Calculated properties

| Compound | Symmetry | Case | Theory | Cell volume per atom [Å³ per atom] | experiment |
|---|---|---|---|---|---|
| trigonal In2AlP2As | P3m1, no. 156 | under 1 GPa | DFT (PBE) | 25.0 | - |
| A7 Sb | - | - | DFT (PBE) | 32.1 | volume = 29.99 Å³/atom (78 K, diffraction) |
| CdZn11 | Pmm2 | -0.5% biaxial strain in the (100) plane | SevenNet-0 (machine-learned potential) | 15.8 | - |
| β-Ti | - | - | DFT (PBEsol) | 16.5 | volume = 17.68 Å³/atom (298 K, diffraction) |
| monoclinic ordered GeS0.5Te0.5 | Pm, no. 6 | - | DFT-LDA | 23.6 | - |
| PbMg4SeTe4 | R3m | - | PET-MAD-S 1.6 (machine-learned potential) | 34.4 | - |
| tetragonal rutile SnO2 | - | - | DFT (PBE) | 12.6 | volume = 11.92 Å³/atom (diffraction) |
| orthorhombic niobium molybdenum rhenium sulfide (Nb2MoReS8) | Pmm2, no. 25 | - | GFN1-xTB (tight binding) | 16.2 | - |
| γ′-TaCo3 | - | (110) biaxial strain, ε = -1.5% | optB88-vdW | 11.7 | unstrained TaCo3 (Pm-3m): volume = 12.36 Å³/atom (diffraction) |
| WMoS2Se2 | P-6m2 | - | PBE+D3(BJ) | 18.5 | - |
| ScTiAl2O6 | P-3m1 | - | PET-OMat-S (machine-learned potential) | 10.4 | - |
| cubic magnesium zinc scandium selenide (MgZnSc4Se8) | F-43m, no. 216 | (001) biaxial strain, ε = -1% | MACE-MPA-0 (machine-learned potential) | 24.7 | - |